Simulation summary

## 2H-copper gallium oxide
PET-OMAD-S+D3(BJ) (machine-learned potential) results
average volume per atom: 10.7 A^3/atom
expt.: CuGaO2 (R-3m): volume = 11.32 Å³/atom (diffraction)